W2S3Se (Pm) | r²SCAN+D3(BJ) | mean interlayer d-spacing: 6.304 Å
Li₂ClBr (P4/mmm) | PBE+D3(BJ) | atomic volume: 17.8 Å^3/atom
zinc-blende ZnS (F-43m), (110) surface, 7.7 Å film | r2SCAN | electron affinity (EA): 3.45 eV [expt.: electron affinity 3.8 eV ((110) face, photoemission ionisation energy minus band gap)]
CuAu-I InAlAs₂ | PBE0 | theoretical band gap: 2.14 eV
layered hexagonal aluminum nitride | r2SCAN (remark: doubtful: it includes the strain energy of another functional's geometry) | formation enthalpy: -1.49 eV per atom [expt.: AlN (wurtzite, P63mc): formation enthalpy -318.4 kJ/mol (300 K)]
Ga₂AlN₃ (Cmc2₁) | PBEsol | theoretical largest spacing between adjacent energy levels near the Fermi level: 2.664 eV | theoretical E_gap (HOMO-LUMO): 2.664 eV [expt.: Ga2AlN3 (alloy, P63mc): band gap 4.09 eV (film, photoluminescence peak)]
AlInN₂ (R3m), (112̄0) facet, film 10.0 angstroms in thickness | PBEsol+D3 | ionization energy: 5.16 eV
SnSSe (C2/m), free-standing 2D crystal, 2-layer slab | PET-OMAD-S+D3(BJ) (machine-learned potential) | cleavage energy Ecl: 0.55 J m-2
MgS (magnesium sulfide) (P6₃mc) | HSE06 | theoretical largest spacing between adjacent energy levels near the Fermi level: 4.528 eV | theoretical E_gap (HOMO-LUMO): 4.528 eV
AlGaNAs (P3m1), neutral As vacancy (VAs) (next to 3 Al and 1 Ga), 32-atom cell, μi = μi(pure element) | r²SCAN+D3(BJ) (remark: doubtful: it includes the strain energy of another functional's geometry) | ΔEf: 2.06 eV
Sb6Se4Te5 (P1), neutral Sb-on-Te antisite (site 4 of 5), 30-atom cell, from the pure elements | SevenNet-l3i5+D3(BJ) (machine-learned potential) | ΔEf: 0.44 eV
Al₂CS (P3m1) | PET-MAD-S 1.6+D3(BJ) (machine-learned potential) | incompressibility: 100 GPa
InFe₃C (Pm3̄m) | SevenNet-l3i5 (machine-learned potential) | arithmetic mean of the Voigt and Reuss shear moduli: 52.96 GPa | VRH-averaged elastic modulus E: 148.7 GPa | second-order elastic constant C11: 341.6 GPa | second-order elastic constant C12: 215.2 GPa | second-order elastic constant C44: 47.03 GPa | ν (Hill average): 0.404
HfPtSSe3 (Pm) | LDA | atomic volume: 20.8 Å^3/atom
Zr₂HfN₃ (P3̄m1), (101̄0) facet, film 11.1 angstroms in thickness | vdW-DF-C09 | E_vac − EF: 3.41 eV
Pb₃S₂Se (P3̄m1), (101̄0) facet, film 11.0 angstroms in thickness | RPBE | ionization energy: 4.69 eV
NbTaC₂ (P6̄m2), neutral C vacancy (VC) (next to 2 Nb and 3 Ta), 48-atom cell, μi = μi(pure element) | PET-OMat-S (machine-learned potential) | ΔEf: 1.60 eV
PbGe (F4̄3m), (110) facet, film 6.8 angstroms in thickness | PBEsol | E_vac − EF: 4.47 eV
AlGa₄As₅ (R3m), neutral Ga vacancy (VGa) (site 3 of 4), 30 atoms/cell | PBEsol (remark: doubtful) | M_tot per cell: 0.333 μ_B | maximum spin magnetic moment on a single atom: 0.049 μ_B
AlGa₂Sb₃ (P3m1), (112̄0) facet, film 4.4 angstroms in thickness | HSE06@PBE | theoretical smallest valence-to-conduction band gap at the same k-point: 1.832 eV
cubic BaCl2 (Fm-3m), (111) surface, 17.1 Å film | PBE | electron affinity (EA): 1.76 eV
SnPb2S3 (I4/mmm), (110) surface, 8.9 Å film | PBE | ionization energy: 4.26 eV
HfTiO₄ (hafnium titanate) (I4̄m2), (100) facet, film 7.8 angstroms in thickness | HSE06 | electron affinity (EA): 3.38 eV
FeB-type YNi (Pnma), (010) surface, 4.1 Å film | PBEsol (remark: doubtful) | average DOS within approximately ±0.2 eV of the Fermi level: 0.466 states/eV per atom
WTaSSe₃ (P3m1), Bi at the Ta position (BiTa), 1 of 4 replaced | MACE-MPA-0 (machine-learned potential) (remark: doubtful: it includes the strain energy of another functional's geometry) | substitutional energy: 4.04 eV
ZrSeTe (P3m1), free-standing 2D crystal, 3-layer slab | PBE+D3(BJ) | cleavage energy Ecl: 0.52 J m-2
In₆Se₅S (Cm), free-standing 2D crystal, 1-layer | HSE06@PBE (remark: doubtful) | ionization energy: 6.53 eV
AlGaN₂ (Pmn2₁), (100) facet, film 9.5 angstroms in thickness | LDA | electron affinity (EA): 3.86 eV
NiPtGeSi (Pmc2₁), (010) facet, film 11.9 angstroms in thickness | PBEsol (remark: doubtful: it includes the strain energy of another functional's geometry) | surface formation energy: 2.13 J m-2
RhGe (Pnma), (001) surface, 6.5 Å film | PBE | E_vac − EF: 4.61 eV
Sn3Si (Fmm2) | GFN1-xTB (tight binding) | incompressibility: 57 GPa
rock-salt barium oxide (Fm3̄m), (001) facet, film 11.0 angstroms in thickness | HSE06@PBE | electron affinity (EA): 0.93 eV [expt.: BaO (Fm-3m): electron affinity 1 eV (single crystal, approximate value, optical)]